At the HSE06+D3 level, 3C-SiC shows a formation energy of -0.4 eV atom⁻¹. Experiment gives it a formation enthalpy of -65.3 kJ/mol (cubic, beta, 298.15 K).
According to r2SCAN+D3, Ba3GeS5 (Pnma) has a formation energy of -1.9 eV atom⁻¹.
According to RPBE, wurtzite GaN has a formation energy of -0.3 eV atom⁻¹. Measurements on it find a formation enthalpy of -160 kJ/mol.
At the optB86b-vdW level, B2 NiGa (Pm3̄m) shows a formation energy of -0.4 eV atom⁻¹. Measurements on it find a formation enthalpy of -91 kJ/mol (B2).
According to AM05, KI (Fm-3m) has a formation energy of -1.5 eV atom⁻¹. When it is measured, the formation enthalpy is -327.9 kJ/mol (298 K).
At the B3LYP level, kagome Fe₃Sn₂ shows a formation energy of 0.1 eV atom⁻¹.
According to BLYP, RbBO₂ (R3̄c) has a formation energy of -2.4 eV atom⁻¹. Experiment gives RbBO2 (R-3c) a formation enthalpy of -232 kcal/mol (298 K).
At the RPBE level, Pd2TiIn (Fm-3m) shows a formation energy of -0.5 eV atom⁻¹.
At the DFT-PBE level, hardystonite (Ca₂ZnSi₂O₇) shows a formation energy of -2.7 eV atom⁻¹.
At the r2SCANh level, L12 Fe3Pt (Pm-3m) shows a formation energy of -0.2 eV atom⁻¹.
According to DFT-PBEsol, WOCl₄ (I4) has a formation energy of -1.3 eV atom⁻¹. As measured, it has a formation enthalpy of -1.1593 eV/atom (single crystal, 298.15 K, solution calorimetry).
According to DFT-r2SCAN, D024 HfPd₃ has a formation energy of -0.9 eV atom⁻¹. In the lab, it shows a formation enthalpy of -354 kJ/mol, or -0.917 eV per atom.
According to RPA, Mn₃Si (Fm3̄m) (geometry: r2SCAN) (remark: from α-Mn) has a formation energy of -0.3 eV atom⁻¹. Measurements on it find a formation enthalpy of -103 kJ/mol (298 K).
At the r2SCANh level, cubic Laves phase ScCo₂ shows a formation energy of -0.2 eV atom⁻¹. As measured, it has a formation enthalpy of -97.49 kJ/mol, or -0.3368 eV/atom (powder, direct synthesis calorimetry).
According to HSEsol, A15 Nb₃Sn (Pm3̄n) has a formation energy of -0.3 eV atom⁻¹. When NbSn0.3333 (alloy, Pm-3n) is measured, the formation enthalpy is -21.59 kJ/mol (298 K, Knudsen effusion mass spectrometry at high temperature).
At the rev-vdW-DF2 level, cubic Mg₂Ge shows a formation energy of -0.3 eV atom⁻¹. Measurements on it find a formation enthalpy of -115 kJ/mol, or -0.399 eV/atom (CaF2 type (C1), 298 K).
At the BLYP level, Mn₃Sn (P6₃/mmc) shows a formation energy of 0.2 eV atom⁻¹.
At the vdW-DF2 level, zinc-blende CuBr shows a formation energy of -0.4 eV atom⁻¹. Experiment gives it a formation enthalpy of -105 kJ/mol (zincblende, 298 K).
According to SCAN, Ag2MoO4 (Fd-3m) has a formation energy of -1.3 eV atom⁻¹. As measured, Ag2MoO4 (Fd-3m) has a formation enthalpy of -840.6 kJ/mol (298.15 K).
According to DFT-PBE, D022 TaPd₃ (I4/mmm) has a formation energy of -0.5 eV atom⁻¹. Experiment gives TaPd3 (I4/mmm) a formation enthalpy of -0.3742 eV/atom (direct synthesis calorimetry at 1473 K).
According to r2SCAN+D4, IrSe₂ (Pnma) has a formation energy of -0.4 eV atom⁻¹.
According to revTPSS, InVO₄ (Cmcm) has a formation energy of -2.0 eV atom⁻¹.
At the DFT-HSE06 level, SrIn₂O₄ (Pnma) shows a formation energy of -2.0 eV atom⁻¹.
According to PBE0, 2H-MoSe₂ has a formation energy of -0.8 eV atom⁻¹. In experiments on it, the formation enthalpy is -234.4 kJ/mol (298 K, fluorine combustion calorimetry).